Computed values

* Cd4Te3O11(TeO3) (P-1, No. 2): r²SCAN hole eff. mass (3° from a) 3.0 m_0, hole effective mass at 25° from the normal to the ac plane 7.7 m_0, hole effective mass mh* at 21° to the [1−1−1] axis 13 m_0
* Y3Cu2Al9 (Immm, No. 71): r²SCAN reflectivity (450 nm) 58 %, reflectivity (550 nm) 60 %, reflectivity (633 nm) 59 %, reflectivity (650 nm) 59 %
* Sc2AuAs (Cmcm, No. 63): r²SCAN Im ε_inter at ħω = 3 eV 12, Im ε_inter at ħω = 5 eV 7.3
* RbIn2Sn2Cl7 (Imm2, No. 44): r2SCAN+rVV10 energy offset between the first and second valence bands 0.22 eV
* HoI2Br (C2/m, No. 12): r2SCAN+rVV10 hole density-of-states effective mass 1.2 m_0, effective density of states for holes at T = 300 K 3.2e+19 cm^-3, energy offset between the first and second valence bands 0.36 eV
* Mg4MnSe5 (C2/m, No. 12): r²SCAN conduction-band effective mass along b 0.30 m_0, effective mass of electrons at an angle of 7° to the crystallographic a axis 0.33 m_0, effective mass of electrons at an angle of 7° to the normal of the ab plane 0.36 m_0
* Ga2Si2O7 (C2/m, No. 12): r²SCAN average QTAIM atomic volume of Ga 7.6 Å3, average QTAIM atomic volume of Si 2.7 Å3, average QTAIM atomic volume of O 13.4 Å3
* RbTaOBr2Cl2 (C2, No. 5): r2SCAN+rVV10 mean Bader effective charge QB of Rb 0.85 e, mean Bader effective charge QB of Ta 2.68 e, mean Bader effective charge QB of O -1.15 e, mean Bader effective charge QB of Br -0.55 e, mean Bader effective charge QB of Cl -0.64 e
* Ti2MoAu2 (Cmmm): r²SCAN DOS(EF) (with SOC) 0.56 per eV per atom
* Pb3Ga3Ge2SbO14 (P321, No. 150): r²SCAN elastic modulus c11 141 GPa, elastic modulus c12 70.7 GPa, elastic modulus c13 70.9 GPa, elastic modulus c33 180 GPa, elastic modulus c44 43.8 GPa, elastic modulus c14 -5.6 GPa
* Na3Sr2YbSb2As (Amm2, No. 38), Sb-121 Mossbauer data: r2SCAN+rVV10 antimony isomer shift referenced to InSb 1.54 mm/s, electric quadrupole interaction parameter eQV_zz for antimony 0.51 mm/s, electric field gradient Vzz at Sb -1.17 ×10²¹ V/m², asymmetry parameter η of the Sb EFG tensor 0.89
* K2CrNp2S6 (C2/m, No. 12): r2SCAN+rVV10 shifted to the HSE06 gap static refractive index n(0) 2.50, high-frequency dielectric constant 6.23, refractive index at 589 nm 2.12, long-wavelength refractive-index anisotropy 0.544, birefringence value (Δn) at λ = 589 nm 0.915, absorption threshold for vertical transitions at α = 1 μm⁻¹ 1.46 eV
* ZrNbNi (P21/m, No. 11): r²SCAN average QTAIM atomic volume of Zr 15.4 Å3, average QTAIM atomic volume of Nb 16.8 Å3, average QTAIM atomic volume of Ni 19.4 Å3
* BaLa2In2Se7 (Pbam, No. 55): r2SCAN+rVV10 normalized first moment of the occupied In 5s projected density of states about the VBM -6.03 eV, 5p-projected electron count per In site in the occupied bands 1.7, 4p-projected electron count per Se site in the occupied bands 4.7, normalized first moment of the occupied Se 4p projected density of states about the VBM -2.04 eV
* EuAuSb (P63/mmc, No. 194): r2SCAN+rVV10 magnetic moment per atom 2.3 μ_B/atom [expt.: saturation moment per atom 2.273 μB (single crystal, in a saturating field, in the basal plane, Isothermal magnetization at 2 K)]
* KBa2Cr2F11 (I4/mmm, No. 139): r2SCAN+U shifted to the HSE06 gap absorption threshold for vertical transitions at α = 1 μm⁻¹ 6.87 eV, calculated excess of the optical onset over the energy gap 1.00 eV, absorption threshold for vertical transitions at α = 10 μm⁻¹ 6.91 eV, coefficient of direct absorption for 589 nm light 0.00 per μm, ideal PCE at 0.5 μm absorber thickness (direct transitions only) 0.0 %